Calculated properties

the gas-phase reaction between MoOCl₃ and SiH₄ yielding the addition product MoH(SiH₃O)Cl₃ was studied in ωB97X-D3(BJ), where its net charge on the Mo atom in reactant 1 by Hirshfeld partitioning equals 0.76 e, its separation between the Si and H atoms of the second reactant's reacting bond equals 1.48 angstrom, its Mayer's bond order for the reacting silicon-hydrogen bond in the second-listed reactant equals 0.96 and its Hirshfeld charge on Si in the second reactant equals 0.29 e.
the reaction cyclo[CH2CH2CH2CH2CH]* → cyclo[CH2CH2CH2CHCH]* + H* on Si-terminated C49-TiSi2(021) (axes a < c < b) was studied in harmonic transition-state theory on rev-vdW-DF2 (remark: this method missed its lab check on barriers; the barrier may be too low, as DFT didn't follow the whole path), where its log10(kf/s⁻¹) at 200 °C equals -1.4, its log10(kf/s⁻¹) at 300 °C equals 1.0, its log10(kf/s⁻¹) at 400 °C equals 2.7 and its log10 of the site-normalized backward rate constant in s⁻¹ at unit coverages, 300 °C equals 2.1.
A C atom (bonded to 3 H and C) of intact adsorbed MeCHO on amorphous Si3N4 with 4.3 NH2 and 4.3 NH per nm² (coverage 0.86 per nm²) was studied in PBEsol ΔSCF on r²SCAN+rVV10 geometries (remark: not checked against measurements; one small patch, and a learned potential made the glass; the surface is metastable, as it has a lower form; at best metastable, as a reacted form is lower), where its core-level C 1s binding-energy shift (relative to C bonded to 3 H and C in gaseous MeCHO) equals -2.30 eV.
Within DD-r²SCAN, Ru in an interstitial position in α-Al₂O₃ (R3̄c) (total spin moment of 0 μB in the +2 charge state and 1 μB in the +1 charge state) is found to have a configuration coordinate displacement ΔQ for the +2/+1 transition of 1.61 amu^½ Å and a largest single-atom relaxation between charge states +2 and +1 of 0.19 angstrom.
Within DFT-r2SCAN, a H–Zr defect pair (Hᵢ–Zr_{Hf}) in m-HfO₂ (charge state -1) (remark: such values missed their lab check) is found to have an initial-state ΔEB(O 1s) w.r.t. perfect crystal (one atom at r = 3.0 Å from defect center, higher-valued of 2 site types at this r) of -0.27 eV, an initial-state O 1s ΔBE referenced to the defect-free host (1 atom, distance to defect center 3.2 Å, algebraic minimum over 2 nonequivalent sites at that distance) of -0.31 eV, an initial-state ΔEB(O 1s) w.r.t. perfect crystal (one atom at r = 3.2 Å from defect center, higher-valued of 2 site types at this r) of -0.21 eV, an O 1s EB(defective) − EB(pristine) in the initial-state picture for an atom 3.4 Å from the defect centre of -0.14 eV, an O 1s EB(defective) − EB(pristine) in the initial-state picture for an atom 3.5 Å from the defect centre of -0.16 eV and an O 1s EB(defective) − EB(pristine) in the initial-state picture for an atom 3.9 Å from the defect centre of -0.30 eV.
Within PBEsol on rescaled r²SCAN geometries, an isolated 0.18 nm thick (111) slab of cubic Mo (Im3̄m) (2-layer slab) is found to have a calculated energy gap of 0.87 eV. When undoped Mo (Im-3m) is measured, the band gap is 0 eV (a metal, no gap).
Within DFT-r2SCAN, an O atom (bonded to 1 In and 3 Zn; 3.97 Å from the defect) at interstitial H (charge +1; as a hydroxyl; nearest metals Ga at 2.3 Å, Zn at 2.4 Å, Zn at 2.6 Å, In at 2.8 Å and In at 2.8 Å) in amorphous InGaZnO4 (remark: not checked against measurements; a learned potential made the glass; includes a lasting rearrangement of the glass; without the cell's charged background, about 0.2 eV higher per unit of positive charge; with the core hole its sign may differ) is found to have an O 1s binding energy shift without final-state effects, relative to the O average in the defect-free film of -0.36 eV and an initial-state O 1s core-level shift (CLS) from the same atom's binding energy in the pristine structure of -0.11 eV.
Within r²SCAN+rVV10//rev-vdW-DF2, adsorbed SiBr₃I on Si-terminated NbSi₂(101̄2) (remark: the same calculation in rev-vdW-DF2 missed its lab check on binding energies) is found to have a ΔG_ads (harmonic approximation, 200 °C, 10 Pa) of 0.67 eV, a ΔG_ads (harmonic approximation, 300 °C, 10 Pa) of 0.93 eV and a ΔG_ads (harmonic approximation, 400 °C, 10 Pa) of 1.19 eV.
solid Ti(C14H19)Cl3 (C14H19 has SMILES CC1=C(C)C(C)c2c1c(C)[c-](C)c2C) (crystallizing as discrete molecules in P212121, with Z = 4 for the primitive cell) was studied in r²SCAN-D4//rev-vdW-DF2 (remark: the same calculation in rev-vdW-DF2 missed its lab check on differences between like compounds), where its static energy of sublimation ΔE_sub, phonons and molecular vibrations excluded equals 109.5 kJ mol⁻¹, its ΔH_sub(298 K) estimated as ΔE_static − 2RT equals 104.6 kJ mol⁻¹ and its static sublimation energy (D4 dispersion term only) equals 66.2 kJ mol⁻¹.
Within RPBE//rev-vdW-DF2, SiH2 adsorbed on Sc/Si-terminated ScSi(010) (axes c < a < b) (remark: the same calculation in rev-vdW-DF2 missed its lab check; the program warned about an electronic state) is found to have a formation energy relative to SiH₄(g) and H₂(g) of -0.36 eV.
Within DFT-PBEsol, orthorhombic MgNiGe (Pnma) (r2SCAN-optimized geometry with lattice parameters b < a < c) is found to have a mean Fermi velocity vF of 5.91 ×10⁵ m/s.
An O atom (bonded to 4 In at 2.17 to 2.31 Å) in amorphous InGaO_x (In/Ga = 3/1) (defect-free, melt-quenched sample 2) was studied in HSE06 on r²SCAN geometries (remark: such values missed their lab check; a learned potential made the glass; the sign means little, as η is near 1), where its ¹⁷O quadrupole coupling constant (C_Q) equals 2.49 MHz.
Within LAK on r²SCAN geometries, an In atom (bonded to 5 O; to 6 O without the defect; 2.19 Å from the defect) at an O vacancy (charge +2; the missing O was bonded to 2 In and 1 Zn; nearest metals Zn at 2.1 Å, In at 2.2 Å, In at 2.3 Å, In at 3.3 Å and Zn at 3.5 Å) in amorphous phase of In-Ga-Zn-O with 2:1:3 cation stoichiometry (remark: such values missed their lab check, which had only other elements; a learned potential made the glass; the sign means little, as η is near 1) is found to have a QCC C_Q for In-115 of -192 MHz.
Within r²SCAN on r²SCAN+rVV10 geometries, an N atom (in C4H12N2Si; bonded to 2 C and Si, and to Ru of the surface) of reacted SiH2(NMe2)2 (split into C4H13N2Si (on Ru) and H (on Ru)) on bare Ru(0001) (coverage 0.99 per nm²) (remark: other products may be lower) is found to have a Q_Bader of N (ground state) of -1.41 e, a Bader charge on N in the core-hole state, including the charge of the hole of -1.30 e and a change in adsorbate Bader electron population from the ground state to the core-hole state (overestimates electron transfer) of 0.69.
Pt incorporated on the Hf sublattice in monoclinic ordered Hf₀.₅Zr₀.₅O₂ (Pc) (net magnetization 0 μB (q = -2), 1 μB (q = -3), metastable geometry for q = -3) was studied in HISS (remark: one charge is never the lowest (negative U); this method missed its lab check), where its E(3-/2-) - E_VBM equals 5.54 eV and its E_CBM - E(3-/2-) equals 0.96 eV.
Within PBE0-D3(BJ)/SMD//B3LYP-D4, the wet-etch step in which aqueous OH⁻ breaks the Si-H bond of SiGe (modeled as the cluster Si(GeH₃)(OH)₂-H) (extra explicit waters: 3, etchant: 1 M, mechanism: associative, path: alternative to the lowest found) (remark: this method missed its lab check) is found to have a Gibbs free energy of activation ΔG‡ at 25 °C for the greatest climb from the reactants or any previously reached minimum of 53.6 kJ mol⁻¹.